First-principles data

| compound | space group | case | method | remark | result | measured |
|---|---|---|---|---|---|---|
| magnesium orthosilicate | P3̄m1, No. 164 | -1.5% uniaxial deformation along [11̄00] | HSE06+BSE | - | binding energy Eb of the lowest-energy direct exciton 0.770 eV; reflectance at 589 nm 7.150 %; n(589 nm) 1.730 | unstrained Mg2SiO4 (olivine): refractive index 1.651 (at 589 nm, mean index) |
| LuSbO₄ | I4₁/amd, No. 141 | - | HSE06+BSE | doubtful | binding energy Eb of the lowest-energy direct exciton 0.636 eV; refractive index at 589 nm including excitonic effects 2.009 | - |
| wolframite-type magnesium tungstate | - | (001) biaxial strain, ε = -0.5% | G0W0+BSE | - | binding energy Eb of the lowest-energy direct exciton 1.126 eV; excitation energy of the lowest-lying bright excitonic state 4.516 eV; refractive index at 589 nm including excitonic effects 2.140 | unstrained MgWO4 (P2/c): refractive index 2.0478 (at 633 nm, middle principal value, prism coupler) |
| paraelectric lithium tantalate | - | - | HSE06+BSE | - | binding energy Eb of the lowest-energy direct exciton 0.494 eV; refractive index at 589 nm including excitonic effects 2.304 | LiTaO3 (R3c): refractive index 2.18 (at 633 nm, zero field) |
| BaSr3O8 | Fmmm | -3% uniaxial strain along [001], other dimensions held | G0W0+BSE | - | binding energy Eb of the lowest-energy direct exciton 1.930 eV; refractive index at 589 nm including excitonic effects 1.724 | - |
| RbSeO4 | P-1 | - | HSE06+BSE | - | binding energy Eb of the lowest-energy direct exciton 3.212 eV; excitation energy of the lowest-lying bright excitonic state 4.110 eV | - |
| SnSi₄O₉ | C2, No. 5 | - | G0W0+BSE | - | binding energy Eb of the lowest-energy direct exciton 0.762 eV; excitation energy of the lowest-lying bright excitonic state 4.744 eV; refractive index at 589 nm including excitonic effects 1.893 | - |
| Tl2SnF2Cl4 | C2/m | -1% biaxial strain in the (001) plane | HSE06+BSE | - | binding energy Eb of the lowest-energy direct exciton 0.920 eV; refractive index at 589 nm including excitonic effects 2.143 | - |
| MgHF | Pmn2₁, No. 31 | - | HSE06+BSE | - | binding energy Eb of the lowest-energy direct exciton 0.815 eV; excitation energy of the lowest-lying bright excitonic state 5.623 eV; refractive index at 589 nm including excitonic effects 1.736 | - |
| carbon diselenide | Pnma, No. 62 | - | HSE06+BSE | - | binding energy Eb of the lowest-energy direct exciton 2.240 eV | - |
| carbon disulfide | P4₂/mnm, No. 136 | 1.5 GPa | HSE06+BSE | - | binding energy Eb of the lowest-energy direct exciton 1.504 eV; excitation energy of the lowest-lying bright excitonic state 2.050 eV | - |
| KSbF₄ | C2, No. 5 | - | HSE06+BSE | - | binding energy Eb of the lowest-energy direct exciton 1.731 eV; excitation energy of the lowest-lying bright excitonic state 4.032 eV; refractive index at 589 nm including excitonic effects 1.728 | - |